First-principles data

Within SG4, LiVRuSi (F-43m) (using the LiTaRuSi cell parameters) is found to have a Poisson's ratio from the Hill-averaged bulk and shear moduli of 0.242, a longitudinal sound speed in the polycrystalline material of 6.247 km s⁻¹, a polycrystalline transverse sound velocity of 3.642 km s⁻¹ and a θD from elastic constants of 506.3 K.
C4H6Se4 (P21/c) was studied in r²SCAN+D3(BJ), where its Poisson's ratio from the Hill-averaged bulk and shear moduli equals 0.273.
Within DFT-PBEsol, Zr6InBi (Pm-3) is found to have a Poisson's ratio from the Hill-averaged bulk and shear moduli of 0.343, a longitudinal sound speed in the polycrystalline material of 4.359 km s⁻¹, a polycrystalline transverse sound velocity of 2.133 km s⁻¹ and a θD from elastic constants of 254.5 K.
Within DFT-PBEsol, cubic perovskite BaNbO3 (pressurized to 2 GPa) is found to have a Poisson's ratio from the Hill-averaged bulk and shear moduli of 0.276, a longitudinal sound speed in the polycrystalline material of 6.955 km s⁻¹, a polycrystalline transverse sound velocity of 3.870 km s⁻¹ and a θD from elastic constants of 540.2 K.
BaSrHgGe (F-43m) was studied in DFT-PBEsol, where its Poisson's ratio from the Hill-averaged bulk and shear moduli equals 0.244, its longitudinal sound speed in the polycrystalline material equals 3.095 km s⁻¹, its polycrystalline transverse sound velocity equals 1.800 km s⁻¹ and its θD from elastic constants equals 189.4 K.
Within DFT (LDA), Cu3Mg (Pm-3m) (using the Cu3Ag cell parameters) is found to have a Poisson's ratio from the Hill-averaged bulk and shear moduli of 0.330, a longitudinal sound speed in the polycrystalline material of 5.133 km s⁻¹, a polycrystalline transverse sound velocity of 2.587 km s⁻¹ and a θD from elastic constants of 375.2 K.
Xe (Fm-3m) was studied in HSE06+D3, where its Poisson's ratio from the Hill-averaged bulk and shear moduli equals 0.277.
MgNbOsAl (F-43m) was studied in vdW-DF, where its Poisson's ratio from the Hill-averaged bulk and shear moduli equals 0.312, its longitudinal sound speed in the polycrystalline material equals 5.413 km s⁻¹, its polycrystalline transverse sound velocity equals 2.827 km s⁻¹ and its θD from elastic constants equals 372.0 K.
Within DFT-r2SCAN, SrPdCl6 (R-3) (remark: doubtful: two programs disagree under PBEsol) is found to have a Poisson's ratio from the Hill-averaged bulk and shear moduli of 0.330 and a longitudinal sound speed in the polycrystalline material of 3.486 km s⁻¹.
TiSb (P213) (using the ZrSb cell parameters) was studied in DFT-HSE06, where its Poisson's ratio from the Hill-averaged bulk and shear moduli equals 0.276, its longitudinal sound speed in the polycrystalline material equals 3.779 km s⁻¹, its polycrystalline transverse sound velocity equals 2.104 km s⁻¹ and its θD from elastic constants equals 247.3 K.
Within DFT-PBEsol, CoPd (Pmma) (at 20 GPa) is found to have a Poisson's ratio from the Hill-averaged bulk and shear moduli of 0.354, a longitudinal sound speed in the polycrystalline material of 6.146 km s⁻¹, a polycrystalline transverse sound velocity of 2.919 km s⁻¹ and a θD from elastic constants of 429.8 K.
As measured, Ta (Im-3m) has a Poisson's ratio of 0.34 (polycrystal, annealed, commercial purity), a longitudinal speed of sound of 4162 m/s (isotropic, derived from tabulated elastic moduli) and a transverse speed of sound of 2.09 km/s. As measured, Ta (bcc, Im-3m) has a Debye temperature of 245 K (298 K). A15 Ta was studied in DFT-r2SCAN, where its Poisson's ratio from the Hill-averaged bulk and shear moduli equals 0.349, its longitudinal sound speed in the polycrystalline material equals 4.292 km s⁻¹, its polycrystalline transverse sound velocity equals 2.067 km s⁻¹ and its θD from elastic constants equals 261.4 K.
Within DFT-PBEsol, Nb6NiAg (Pm-3) is found to have a Poisson's ratio from the Hill-averaged bulk and shear moduli of 0.322, a longitudinal sound speed in the polycrystalline material of 5.676 km s⁻¹, a polycrystalline transverse sound velocity of 2.911 km s⁻¹ and a θD from elastic constants of 380.2 K.
Within DFT-PBEsol, Sn4GaS8 (F-43m) is found to have a Poisson's ratio from the Hill-averaged bulk and shear moduli of 0.383, a longitudinal sound speed in the polycrystalline material of 3.780 km s⁻¹, a polycrystalline transverse sound velocity of 1.648 km s⁻¹ and a θD from elastic constants of 194.4 K.
Within DFT-PBEsol, Zn4Se3S (P-43m) is found to have a Poisson's ratio from the Hill-averaged bulk and shear moduli of 0.309, a longitudinal sound speed in the polycrystalline material of 4.602 km s⁻¹, a polycrystalline transverse sound velocity of 2.420 km s⁻¹ and a θD from elastic constants of 289.3 K.
Within DFT-r2SCAN, Pb3Ge2Sn (I-4m2) (remark: doubtful: two programs disagree under PBEsol) is found to have a Poisson's ratio from the Hill-averaged bulk and shear moduli of 0.321, a polycrystalline transverse sound velocity of 1.508 km s⁻¹ and a θD from elastic constants of 155.2 K.
Within DFT-PBEsol, Hf4BC3 (Pm-3m) is found to have a Poisson's ratio from the Hill-averaged bulk and shear moduli of 0.217, a longitudinal sound speed in the polycrystalline material of 5.992 km s⁻¹, a polycrystalline transverse sound velocity of 3.601 km s⁻¹ and a θD from elastic constants of 510.5 K.
Within DFT-PBEsol, WPd12 (Im-3) is found to have a Poisson's ratio from the Hill-averaged bulk and shear moduli of 0.363, a longitudinal sound speed in the polycrystalline material of 4.683 km s⁻¹, a polycrystalline transverse sound velocity of 2.173 km s⁻¹ and a θD from elastic constants of 294.6 K.
BeO2 (Pa-3) was studied in DFT-PBEsol, where its Poisson's ratio from the Hill-averaged bulk and shear moduli equals 0.187, its longitudinal sound speed in the polycrystalline material equals 11.22 km s⁻¹, its polycrystalline transverse sound velocity equals 6.963 km s⁻¹ and its θD from elastic constants equals 1225 K.
CS2 (Pa-3) was studied in rev-vdW-DF2, where its Poisson's ratio from the Hill-averaged bulk and shear moduli equals 0.300.
Within DFT (LDA), CaTiIrAl (F-43m) is found to have a Poisson's ratio from the Hill-averaged bulk and shear moduli of 0.325, a longitudinal sound speed in the polycrystalline material of 5.198 km s⁻¹, a polycrystalline transverse sound velocity of 2.644 km s⁻¹ and a θD from elastic constants of 350.4 K.
vacancy-ordered double perovskite Cs2SnCl6 (Fm-3m) was studied in BLYP, where its Poisson's ratio from the Hill-averaged bulk and shear moduli equals 0.292, its longitudinal sound speed in the polycrystalline material equals 1.999 km s⁻¹, its polycrystalline transverse sound velocity equals 1.083 km s⁻¹ and its θD from elastic constants equals 107.8 K.
ScAuPd4 (F-43m) (using the ErAuPd4 cell parameters) was studied in DFT-r2SCAN, where its Poisson's ratio from the Hill-averaged bulk and shear moduli equals 0.328, its longitudinal sound speed in the polycrystalline material equals 4.252 km s⁻¹, its polycrystalline transverse sound velocity equals 2.149 km s⁻¹ and its θD from elastic constants equals 277.5 K.
TiMo (Fd-3m) was studied in rev-vdW-DF2, where its Poisson's ratio from the Hill-averaged bulk and shear moduli equals 0.381, its longitudinal sound speed in the polycrystalline material equals 5.713 km s⁻¹, its polycrystalline transverse sound velocity equals 2.504 km s⁻¹ and its θD from elastic constants equals 335.3 K.
In experiments on MgO (Fm-3m), the Poisson's ratio is 0.18 (cubic), the longitudinal speed of sound is 9.32 km/s (293 K), the transverse speed of sound is 6.041 km/s (periclase, 298 K, isotropic average from single crystal, ultrasonic interferometry) and the Debye temperature is 946 K (calorimetric, low-temperature limit). MgO (Fm-3m) was studied in DFT-PBEsol, where its Poisson's ratio from the Hill-averaged bulk and shear moduli equals 0.186, its longitudinal sound speed in the polycrystalline material equals 9.537 km s⁻¹, its polycrystalline transverse sound velocity equals 5.921 km s⁻¹ and its θD from elastic constants equals 922.2 K.
Within DFT (LDA), Na2LiCoH6 (Fm-3m) is found to have a Poisson's ratio from the Hill-averaged bulk and shear moduli of 0.180, a longitudinal sound speed in the polycrystalline material of 6.517 km s⁻¹, a polycrystalline transverse sound velocity of 4.070 km s⁻¹ and a θD from elastic constants of 663.5 K.
Within DFT-HSE06, SnGeO4 (I-4) (remark: doubtful: two programs disagree under PBEsol) is found to have a Poisson's ratio from the Hill-averaged bulk and shear moduli of 0.252.
Experimentally, LuNi2 (F-43m) has a Debye temperature of 278 K (polycrystal, calorimetric, Cp/T against T² below 4 K). LuNi2 Laves phase (Fd-3m) was studied in optPBE-vdW, where its Poisson's ratio from the Hill-averaged bulk and shear moduli equals 0.328, its longitudinal sound speed in the polycrystalline material equals 4.195 km s⁻¹, its polycrystalline transverse sound velocity equals 2.121 km s⁻¹ and its θD from elastic constants equals 287.8 K.
CaInCl6 (Fm-3m) was studied in DFT-r2SCAN, where its Poisson's ratio from the Hill-averaged bulk and shear moduli equals 0.359.
Experiment gives Ar (Fm-3m) a Poisson's ratio of 0.25 (solid, 0 K, sonic). fcc Ar was studied in r²SCAN+D3(BJ), where its Poisson's ratio from the Hill-averaged bulk and shear moduli equals 0.250.
Within vdW-DF-cx, MgSn3N4 (Pm-3m) is found to have a Poisson's ratio from the Hill-averaged bulk and shear moduli of 0.236, a longitudinal sound speed in the polycrystalline material of 6.367 km s⁻¹, a polycrystalline transverse sound velocity of 3.742 km s⁻¹ and a θD from elastic constants of 522.8 K.
Within DFT-PBEsol, Tl2SnBr6 (Fm-3m) is found to have a Poisson's ratio from the Hill-averaged bulk and shear moduli of 0.287, a longitudinal sound speed in the polycrystalline material of 2.454 km s⁻¹, a polycrystalline transverse sound velocity of 1.342 km s⁻¹ and a θD from elastic constants of 142.2 K.